Formula & Space group & System & Functional & Remark & Result & lab value \\
\hline
tin(II) sulfide & - & two-dimensional crystal & DFT (LDA) & - & formation energy -0.4 eV/atom & - \\
rhombohedral NaClF$_{2}$ & R$\bar{3}$m, No. 166 & - & PET-MAD-S 1.6 (machine-learned potential) & - & formation energy -1.6 eV/atom & - \\
monoclinic titanium orthosilicate & P2, No. 3 & - & rigid-ion Morse (force field) & without LO-TO splitting & highest-frequency Γ mode without LO–TO splitting 1028 1/cm & - \\
orthorhombic Ca$_{2}$MnGe$_{3}$ & Pnnm, No. 58 & - & DFT-PBE & - & maximum local spin moment 3.490 μ_B & - \\
Al$_{2}$SeS & - & two-dimensional crystal & DFT (LDA) & - & hole conductivity effective mass (directional harmonic mean) 3.098 m0 & - \\
orthorhombic GaAlAs$_{2}$ & Pmn2$_{1}$, No. 31 & - & DFT-PBE & - & volume per atom 24 Å^3/atom & - \\
monoclinic In$_{4}$GaP$_{4}$As & Cm, No. 8 & -1% (001) biaxial strain & DFT-PBEsol & - & lattice parameter along the a axis 21.23 angstrom; b 4.077 angstrom; unit-cell parameter c 5.881 angstrom; density 4.931 g/cm3; average distance from each atom to its closest neighbor 2.473 angstrom; minimum first-shell distance around As 2.588 angstrom & - \\
rhombohedral MgZnO$_{2}$ & R$\bar{3}$m, No. 166 & - & mBJ & - & computed band gap 4.3 eV & MgZnO2 (alloy, P63mc): band gap = 4.5 eV (film) \\
ScGaAl2N4 & Pm & - & MACE-MPA-0 (machine-learned potential) & - & bulk modulus B$_{0}$ 161 GPa & - \\
orthorhombic PbZnSSe & Pmm2, No. 25 & - & PET-OMat-S (machine-learned potential) & - & volume per atom 29 Å^3/atom & - \\
tetragonal Ce$_{2}$SnSiO$_{8}$ & I$\bar{4}$m2, No. 119 & -1% (110) biaxial strain & PBE0 & - & computed band gap 3.7 eV & - \\
Co4GeSi3 & R3 & +0.5% uniaxial strain along [0001] & DFT (LDA) & - & strain-induced change in total energy 0.251 meV atom⁻¹; uniaxial stress σ (positive in tension) 1.533 GPa & - \\
rhombohedral Mg$_{2}$AsCl & R3m, No. 160 & - & PW91 & - & volume per atom 27 Å^3/atom & - \\
tetragonal aluminum orthophosphate & I$\bar{4}$, No. 82 & - & GW (G₀W₀@LDA) & - & computed band gap 9.1 eV & AlPO4 (phase not stated): optical gap = 8.1 eV \\
orthorhombic AgInSTe & I2$_{1}$2$_{1}$2$_{1}$, No. 24 & ε_[010] = -1.5%, uniaxial & PBE+D3 & - & volume per atom 29 Å^3/atom & - \\
trigonal CSi$_{3}$ & P3m1, No. 156 & +1% strain along [0001], no Poisson relaxation & GFN1-xTB (tight binding) & - & electronic density of states near the Fermi level (within about 0.2 eV) 0.054 states/eV per atom; strain-induced change in total energy 1.473 meV atom⁻¹; uniaxial stress σ (positive in tension) 2.726 GPa & - \\
tetragonal Be$_{3}$MgO$_{4}$ & I$\bar{4}$2m, No. 121 & - & r2SCAN+rVV10 & - & volume per atom 8 Å^3/atom & - \\
monoclinic Nb$_{4}$SiCN$_{2}$ & C2/m, No. 12 & - & SevenNet-0 (machine-learned potential) & - & Hill-averaged shear modulus G$_{H}$ 65.27 GPa; Young's modulus E in the Hill approximation 173.3 GPa & - \\
alpha-scandium & - & - & DFT (LDA) & - & basal-plane ρλ 12.79 10⁻¹⁶ Ω m²; ρ$_{0λ}$ along c 4.828 10⁻¹⁶ Ω m² & - \\
orthorhombic Ag$_{7}$Cd & Cmmm, No. 65 & -1% (010) biaxial strain & DFT-PBEsol & - & distance from Ag to its farthest first-shell neighbor 2.899 angstrom; perpendicular strain ε$_{⊥}$ along the (010) normal 1.310 % & - \\
tetragonal Ca$_{3}$Hg$_{2}$ & P4/mbm, No. 127 & - & DFT-PBE & - & computed band gap 0.0 eV & - \\
rhombohedral strontium titanium oxide & R3m, No. 160 & - & DFT-PBE & - & volume per atom 12 Å^3/atom & SrTiO3 (Pm-3m): volume = 11.85 Å³/atom (diffraction) \\
NiAs-type vanadium(II) sulfide & - & - & DFT-PBEsol & - & formation energy -1.1 eV/atom & formation enthalpy = -188 kJ/mol, or -0.974 eV/atom (B8, 298 K) \\
CaAg3 & I4/mmm & - & DFT-r2SCAN & - & lattice parameter along the a axis 4.450 angstrom; unit-cell parameter c 8.235 angstrom; density 7.406 g/cm3; average distance from each atom to its closest neighbor 3.031 angstrom & - \\
monoclinic Ge$_{6}$Sn$_{2}$Se$_{7}$Te & Pm, No. 6 & -1.5% (001) biaxial strain & DFT-r2SCAN & - & volume per atom 25 Å^3/atom & - \\
orthorhombic CdCoO$_{2}$ & Pmmm, No. 47 & - & SCAN & - & magnetic moment per atom 0.0 μB per atom & - \\
orthorhombic GaAlN$_{2}$ & Pmn2$_{1}$, No. 31 & - & DFT-PBEsol & - & volume per atom 11 Å^3/atom & - \\
hexagonal YGa$_{2}$ & P6/mmm, No. 191 & - & revTPSS & - & volume per atom 20 Å^3/atom & volume = 21.10 Å³/atom (diffraction) \\
1T-HfSe2 & P-3m1 & -1% biaxial strain in the (0001) plane & HSE06@PBE & - & computed lowest direct band-gap energy E$_{dir}$ 2.123 eV & unstrained HfSe2 (1T, P-3m1): smallest direct gap = 2.02 eV (reflectivity) \\
cubic Cs$_{2}$PdF$_{6}$ & Fm$\bar{3}$m, No. 225 & ε_[111] = +1%, uniaxial & DFT-r2SCAN & - & CBM effective mass 3.29 m0 & - \\
chalcopyrite AIS & I$\bar{4}$2d, No. 122 & - & DFT-r2SCAN & - & lowest ω$_{opt}$(Γ) (< 0 if imaginary) 31.71 1/cm & - \\
tetragonal Mn$_{6}$SnGeC$_{2}$ & P4/mmm, No. 123 & - & SevenNet-0 (machine-learned potential) & - & bulk modulus B$_{0}$ 208 GPa & - \\